When ZnCu2O4 (space group #141) is calculated with revPBE+D3(BJ) (remark: without LO-TO splitting), the highest optical phonon frequency at Γ is 644 cm⁻¹.

When 3R-TaSe2 is calculated with PBE+D3(BJ), the theoretical bandgap energy is 0.00 eV. Experiment gives it a band gap of 0 eV (a metal, no gap).

We ran DFT (PBEsol) on HfO2 (space group #152) (strained +3% in shear between [11-20] and [1-100]) (remark: doubtful) and found that its hole effective mass m_h* harmonically averaged over directions is 1.984 mₑ.

When antifluorite K2Se is calculated with DFT (PBEsol), the min. optical phonon freq. at Γ (imag. as negative) is 120.7 cm⁻¹, the relative permittivity ε_r (electronic contribution, averaged over directions) is 3.360, the n_∞ (orientational average) is 1.833 and the double refraction (n_e − n_o) is 0.000.